DFT (PBE) run on Pt3PdSi4 in Pm, No. 6, +1.2% biaxial strain in the (100) plane finished: volume = 15.6 Å³/atom
MACE-MPA-0 (machine-learned potential) run on gallium phosphate (GaPO4) in I-4, No. 82, on the lattice of AlPO4 finished: elastic constant C44 = 19.75 GPa, Poisson's ratio (Hill average) = 0.165, longitudinal speed of sound in a polycrystal = 4.275 km/s, transverse speed of sound in a polycrystal = 2.709 km/s, elastic Debye temperature = 349.2 K
DFT (PBEsol) run on ordered In1.5Ga0.5NAs in P-4m2, No. 115 finished: density of states within about 0.4 eV of the Fermi level = 0.177 states/eV per atom
revTPSS run on Zr2CO in R-3m, No. 166 finished: density of states within about 0.2 eV of the Fermi level = 0.293 states/eV per atom, mean Fermi velocity = 6.929 10⁵ m/s
DFT (PBE) run on indium (In) in I4/mmm, No. 139 finished: density of states within about 0.2 eV of the Fermi level = 0.458 states/eV per atom, mean Fermi velocity = 14.41 10⁵ m/s
MACE-MPA-0 (machine-learned potential) run on InAl3P2As2 in Pmm2, +0.8% uniaxial strain along [100] finished: energy relative to the unstrained cell = 0.465 meV/atom, uniaxial stress, positive in tension = 0.797 GPa
DFT (PBE) run on strontium titanate (SrTiO3) in P4mm, No. 99, +1.6% biaxial strain in the (001) plane (remark: doubtful: it includes the strain energy of another functional's geometry) finished: energy relative to the unstrained cell = -2.737 meV/atom
LDA+U run on Ta3VN4O4 in Cm, No. 8 (remark: doubtful) finished: hole mass (harmonic mean over directions) = 1.404 m_e
PBE0@PBE run on Ge3SeTe2 in P-3m1, No. 164 finished: computed band gap = 1.03 eV
DFT (PBE) run on ordered SnHf0.5Ti0.5O3 in Fm-3m, No. 225 finished: computed band gap = 1.79 eV
PBE+D3(BJ) run on HfSnS4 in P3m1, No. 156, -1% biaxial strain in the (0001) plane finished: strain normal to the (0001) plane = 0.545 %
DFT (PBEsol) run on ordered BaZr0.5Ti0.5O3 in P4/mmm, No. 123 finished: computed band gap = 2.25 eV [experiment: BaZr0.5Ti0.5O3 (alloy, Pm-3m): band gap = 3.3 eV (diffuse reflectance)]
SevenNet-l3i5 (machine-learned potential) run on SrTi2SnO6 in P4/mmm, No. 123 finished: lowest optical phonon at the zone centre (negative if imaginary) = -178.1 cm⁻¹
PET-MAD-S 1.6 (machine-learned potential) run on CdAl in R-3m finished: formation energy = 0.14 eV/atom
DFT-LDA run on ordered Mg0.5Zn0.5O in P3m1, No. 156, +2% biaxial strain in the (0001) plane finished: hole mass (harmonic mean over directions) = 0.947 m_e, energy relative to the unstrained cell = 5.334 meV/atom, mean in-plane stress, positive in tension = 3.610 GPa
CHGNet 0.3.0 (machine-learned potential) run on WSSe, sheet, +1.5% biaxial strain in its plane finished: lowest optical phonon at the zone centre (negative if imaginary) = 157.4 cm⁻¹
DFT (PBEsol) run on zirconium silicate (ZrSiO4) in F-43m, No. 216 (remark: doubtful) finished: lowest optical phonon at the zone centre (negative if imaginary) = 49.22 cm⁻¹
PBE+D3(BJ) run on LiScBr4 in Cmmm finished: volume = 26.6 Å³/atom
GFN1-xTB (tight binding) run on gallium phosphide (GaP) in P63/mmc, No. 194 (remark: doubtful: it relaxed to a cell whose proportions differ from the given one's by over 8%; without LO-TO splitting) finished: highest zone-center phonon = 382 cm-1 [experiment: GaP (zincblende, F-43m): highest zone-centre phonon = 365 cm⁻¹ (quoted experimental phonon frequency)]
Stillinger-Weber (force field) run on ordered Hg0.6Zn0.4S0.6Se0.4 in Cm, No. 8 finished: bulk modulus = 66 GPa
PET-OMAD-S (machine-learned potential) run on AuSn8Sb in C222, No. 21, +4.5% biaxial strain in the (100) plane finished: volume = 27.5 Å³/atom
DFT (PBE) run on CsCl-type PdMn (remark: not the ground state; doubtful) finished: mean Fermi velocity = 5.102 10⁵ m/s
AM05 run on hexagonal molybdenum phosphide finished: density of states within about 0.2 eV of the Fermi level = 0.380 states/eV per atom, mean Fermi velocity = 6.371 10⁵ m/s
EAM (force field) run on ordered W0.5Mo0.5 in Ama2, No. 40, +1.2% biaxial strain in the (010) plane finished: energy relative to the unstrained cell = 6.632 meV/atom, mean in-plane stress, positive in tension = 5.321 GPa
SevenNet-l3i5 (machine-learned potential) run on MnVAsP in P3m1, No. 156 finished: elastic constant C44 = 108.0 GPa, Poisson's ratio (Hill average) = 0.346, longitudinal speed of sound in a polycrystal = 6.078 km/s, transverse speed of sound in a polycrystal = 2.946 km/s, elastic Debye temperature = 405.8 K
DFT-LDA run on Mg6WSeO12 in R-3, No. 148 finished: computed smallest direct gap = 2.915 eV
HSE06@PBE run on Zn3S2Se in I-4m2 finished: computed smallest direct gap = 2.932 eV
DFT (PBE) run on T′-lanthanum cuprate finished: density = 6.583 g/cm³, mean distance to the nearest neighbour = 2.221 Å, lattice constant a = 4.019 Å, lattice constant c = 12.66 Å, mean distance from the La site to its 4 nearest neighbours = 2.380 Å [experiment: a = 3.81, c = 13.18 Å (tetragonal); La2CuO4 (Cmce): density = 7.03 g/cm³ (single crystal, annealed in N2)]
DFT (PBE) run on GeSiO4 in P63 finished: hole mass (harmonic mean over directions) = 2.087 m_e
DFT (PBE) run on ScHf2TaO8 in I-4, No. 82, +2% biaxial strain in the (001) plane finished: electron effective mass = 1.76 m_e
DFT (PBE) run on SiO2 in P213 finished: lattice constant a = 7.237 Å, density = 2.106 g/cm³, mean distance to the nearest neighbour = 1.620 Å, shortest distance from Si to another atom = 1.615 Å [experiment: a = 7.16 Å (β-cristobalite); SiO2 (phase not stated): density = 2.65 g/cm³ (crystalline)]
AM05 run on Zr2CoAuIn in Cmmm, No. 65 (remark: doubtful: the k-mesh, or the interpolation on it, may be too coarse) finished: density of states within about 0.2 eV of the Fermi level = 0.564 states/eV per atom